Computed values

formula & symmetry & case & functional & remark & result & lab value \\
\hline
scheelite GdVO₄ & - & - & r²SCAN & without LO-TO splitting & highest Γ-point phonon frequency 847 cm⁻¹ & highest zone-centre phonon 830 cm⁻¹ (Raman) \\
Mo₆IrPt & P4/mmm & - & r²SCAN & - & theoretical energy band gap 0.00 eV & - \\
ordered Mg₀.₂Zn₀.₈S₀.₂Te₀.₈ & I4̄ & - & DFT-LDA & - & theoretical direct band gap 1.209 eV & - \\
CuAl2-type Ta2Ni & I4/mcm & +3% biaxial strain in the (001) plane, other dimensions held & HSE & without LO-TO splitting & highest Γ-point phonon frequency 337 cm⁻¹ & - \\